DFT results

cubic TaSb (space group P2₁3, No. 198) by rev-vdW-DF2 → volume 20 Å³/atom
chalcopyrite zinc germanium phosphide (space group I4̄2d, No. 122), +2% [110] uniaxial strain by PET-OMAD-S (machine-learned potential) → energy relative to the unstrained cell 3.000 meV/atom, uniaxial stress, positive in tension 2.404 GPa
rhombohedral Rh₄Ir (space group R3̄m, No. 166) by PET-OMat-S (machine-learned potential) → energy of formation 0.0 eV/atom
rhombohedral cobalt (Co) (space group R3̄m, No. 166) by r2SCAN meta-GGA → bulk modulus 219 GPa; vs lab value: Co (P63/mmc): bulk modulus 191 GPa
tetragonal MgTaCo₄Ga₂ (space group P4/mmm, No. 123) by PBEsol+SOC → density of states within about 0.2 eV of the Fermi level 0.628 states/eV per atom, largest spin moment on one atom 0.308 μB, largest orbital moment on one atom, in size 0.014 μB
tetragonal RbLiCdSe₂ (space group I4̄m2, No. 119) by DFT (PBEsol) → lattice constant a 4.296 Å, lattice constant c 14.18 Å, density 4.603 g/cm³, mean distance to the nearest neighbour 2.848 Å
triclinic C₈H₆N₂O₂Se₄ (space group P1̄, No. 2), +1.6% (100) biaxial strain, out-of-plane dimension fixed by N12-SX → calculated smallest direct gap 1.417 eV
tetragonal TiNiAl₂ (space group P4/mmm, No. 123) by DFT (PBEsol) → volume 14 Å³/atom
orthorhombic AlGaS₂Se (space group Cmc2₁, No. 36) by GLLB-SC → mean electron mass 0.44 m_e
cubic Ni₄SnSiO₈ (space group F4̄3m, No. 216), all spins aligned parallel by DFT (PBEsol) → net moment 0.6 μB/atom
tetragonal Co₂Pt₄AuCu (space group P4mm, No. 99) by HSE06 hybrid DFT (remark: doubtful: it includes the strain energy of another functional's geometry) → energy of formation -0.3 eV/atom
TaNb2Mn3 (space group I4/mmm), I4/mmm order with 67% unlike pairs by r2SCAN meta-GGA → calculated band gap 0.0 eV
monoclinic RhNi₂Cu₅ (space group C2/m, No. 12) by DFT (PBEsol) → reflectance at 589 nm 64.63 %, refractive index at 589 nm 2.435, extinction coefficient at 589 nm 3.967, refractive index at 193 nm 1.247, extinction coefficient at 193 nm 1.866
monoclinic CdClI (space group P2₁/m, No. 11), +1.2% [001] uniaxial strain by HSE12 → calculated smallest direct gap 3.793 eV
tetragonal Co₄Au₅In (space group P4/mmm, No. 123) by LDA (VWN) → density of states within about 0.2 eV of the Fermi level 1.221 states/eV per atom, spin polarisation near the Fermi level -71.55 %, largest spin moment on one atom 1.643 μB
monoclinic C₂H₄N₂Te₂ (space group P2₁/c, No. 14), keeping the C₂H₄N₂Se₂ lattice by HSE06+D3 → calculated smallest direct gap 1.593 eV
CdHg5S2Te4 (space group P3m1) by DFT (PBEsol) (remark: without LO-TO splitting) → top optical phonon 256 cm-1
monoclinic ZrPt₂S₆ (space group C2/m, No. 12), -1.5% [010] uniaxial strain by r²SCAN+D3(BJ) → calculated smallest direct gap 1.263 eV
trigonal Hf₄NbSe₅Te₅ (space group P3m1, No. 156) by HSE06 hybrid DFT → density of states within about 0.4 eV of the Fermi level 0.183 states/eV per atom
monoclinic IrAu₅ (space group C2/m, No. 12) by PET-OMat-S (machine-learned potential) (remark: without LO-TO splitting) → top optical phonon 152 cm-1
BaGa2B2O7 (space group R32) by DFT (PBEsol) → volume 16 Å³/atom; vs lab value: BaGa2B2O7 (Cmcm): volume 12.36 Å³/atom (diffraction)
rhombohedral InGa₂BSb₄ (space group R3m, No. 160), at a pressure of 2 GPa by r2SCAN meta-GGA → change in volume -3.301 %
orthorhombic In₃Al₂B₃P₈ (space group P222, No. 16) by DFT-LDA → hole mass (harmonic mean over directions) 0.244 m_e
bcc iron, biaxially strained by +2% in the (110) plane by OFR2 → density of states within about 0.2 eV of the Fermi level 0.900 states/eV per atom, mean Fermi velocity 4.044 10⁵ m/s, spin polarisation near the Fermi level 44.49 %, largest spin moment on one atom 2.218 μB, mean in-plane stress, positive in tension 6.180 GPa; vs lab value: unstrained Fe (α, Im-3m): ordered moment 2.175 μB (for Fe, 300 K, spin moment)